{"formula": "trigonal CsInBiH", "sg": "P3m1", "case": "-1% isotropic strain within the (0001) plane", "xc": "hybrid DFT (HSE06)", "V/N [Å^3/atom]": 33.4}
{"formula": "orthorhombic ordered Sn0.25Ge0.75S", "sg": "Pmmm", "case": "at a pressure of 1.5 GPa", "xc": "r2SCAN+rVV10", "DOS near EF (about ±0.2 eV) [states/eV per atom]": 0.026}
{"formula": "monoclinic ordered FeNi2Se0.5S1.5", "sg": "Cm", "xc": "r2SCAN+rVV10", "V/N [Å^3/atom]": 12.3}
{"formula": "Mg3Cd3S4Se2", "sg": "P3m1", "xc": "PET-OMAD-S (machine-learned potential)", "V/N [Å^3/atom]": 24.8}
{"formula": "orthorhombic CuZn2AlTe4", "sg": "Aem2", "xc": "hybrid DFT (HSE06)", "theoretical band gap Eg [eV]": 1.82}
{"formula": "tetragonal CsSrP", "sg": "P4/nmm", "xc": "DFT (r2SCAN)", "conduction-band effective mass [mₑ]": 0.28}
{"formula": "monoclinic ordered SbGaS0.5Te2.5", "sg": "Cm", "xc": "SG4", "remark": "doubtful: it includes the strain energy of another functional's geometry", "E_f [eV atom⁻¹]": -0.05}
{"formula": "tetragonal Bi2O2Se", "sg": "I4/mmm", "case": "[001], [100] shear strain component = +1.5%", "xc": "vdW-DF2", "energy relative to the unstrained structure [meV/atom]": 0.038, "stress in shear [GPa]": 0.033}
{"formula": "3R-WS2", "sg": "R3m", "measured": "optical gap 2.07 eV (3R)", "xc": "M06-2X", "theoretical band gap Eg [eV]": 3.70}
{"formula": "cubic ScO2", "sg": "Fm-3m", "xc": "DFT (PBEsol)", "E_f [eV atom⁻¹]": -2.64}
{"formula": "trigonal ordered Hg0.5Zn0.5Te", "sg": "P3m1", "xc": "DFT (PBEsol)", "remark": "doubtful: the gap is so narrow that the bands may be crossed or inverted", "theoretical direct gap Eg,dir [eV]": 0.068}
{"formula": "O'3-NaNiO2", "sg": "C2/m", "case": "+0.75% isotropic strain within the (001) plane", "measured": "unstrained NaNiO2 (C2/m): volume 9.98 Å³/atom (diffraction)", "xc": "DFT (LDA)", "V/N [Å^3/atom]": 9.4}
{"formula": "Pb3SeTe2", "sg": "P-3m1", "xc": "DFT (PBEsol)", "θD from elastic constants [K]": 191.6}
{"formula": "rhombohedral Sc4PtPd2Zn", "sg": "R-3m", "xc": "DFT (r2SCAN)", "bulk modulus [GPa]": 115}
{"formula": "orthorhombic CsInTe", "sg": "Cmcm", "xc": "MS0", "DOS near EF (about ±0.2 eV) [states/eV per atom]": 0.090}
{"formula": "1T-NbS2", "xc": "DFT (r2SCAN)", "DOS near EF (about ±0.2 eV) [states/eV per atom]": 0.606, "average Fermi velocity [10⁵ m/s]": 4.476}
{"formula": "orthorhombic Ba2SrAg3In9", "sg": "Fmm2", "xc": "rev-vdW-DF2", "DOS near EF (about ±0.4 eV) [states/eV per atom]": 0.435}
{"formula": "rhombohedral MnGeO3", "sg": "R32", "xc": "SevenNet-l3i5 (machine-learned potential)", "remark": "not the ground state; without LO-TO splitting", "highest-frequency Γ mode without LO–TO splitting [cm^-1]": 668}
{"formula": "In3VO7", "sg": "R3m", "xc": "r2SCAN50", "theoretical band gap Eg [eV]": 7.63}
{"formula": "SrMoS3", "sg": "Pm-3m", "case": "at 3 GPa", "xc": "DFT (PBEsol)", "DOS near EF (about ±0.2 eV) [states/eV per atom]": 0.481}
{"formula": "trigonal HfTi2SnS8", "sg": "P3m1", "case": "at a pressure of 2 GPa", "xc": "r2SCAN+D3(BJ)", "V/N [Å^3/atom]": 20.1}
{"formula": "inverse Heusler Mn2CoSi", "xc": "DFT (r2SCAN)", "remark": "doubtful", "E_f [eV atom⁻¹]": -0.34}
{"formula": "tetragonal Zr2FeIr2CoAl2", "sg": "P-4m2", "xc": "DFT (r2SCAN)", "theoretical band gap Eg [eV]": 0.00}
{"formula": "Ta2GaSi", "sg": "P63/mmc", "xc": "SOGGA", "theoretical band gap Eg [eV]": 0.00}
{"formula": "trigonal ZrHfSnTe6", "sg": "P3m1", "xc": "rev-vdW-DF2", "E_f [eV atom⁻¹]": -0.59}
{"formula": "tetragonal MgAu2GeSe4", "sg": "I-42m", "xc": "rSCAN", "remark": "doubtful: it includes the strain energy of another functional's geometry", "E_f [eV atom⁻¹]": -0.39}
{"formula": "orthorhombic Ta2Mn3Al", "sg": "Cmmm", "case": "constrained to the V2Mn3Al lattice", "xc": "DFT (r2SCAN)", "theoretical band gap Eg [eV]": 0.00}
{"formula": "hexagonal CeSeF", "sg": "P63/mmc", "case": "constrained to the CeSF lattice", "xc": "DFT (LDA)", "DOS near EF (about ±0.2 eV) [states/eV per atom]": 3.457, "spin polarization near the Fermi level [%]": 90.47, "maximum site-projected spin moment [Bohr magnetons]": 0.864}
{"formula": "cubic Ag", "sg": "Fm-3m", "xc": "DFT (LDA)", "DOS near EF (about ±0.2 eV) [states/eV per atom]": 0.256, "average Fermi velocity [10⁵ m/s]": 14.35}
{"formula": "tetragonal Nb2CoZn", "sg": "P4/mmm", "xc": "hybrid DFT (HSE06)", "remark": "without LO-TO splitting", "highest-frequency Γ mode without LO–TO splitting [cm^-1]": 252}
{"formula": "monoclinic KZnSbBr2Cl4", "sg": "C2", "xc": "DFT (r2SCAN)", "direction-averaged hole mass mh (harmonic mean) [mₑ]": 2.803}
{"formula": "hexagonal Zr4SnC2Sb", "sg": "P-6m2", "xc": "DFT (r2SCAN)", "DOS near EF (about ±0.2 eV) [states/eV per atom]": 0.470}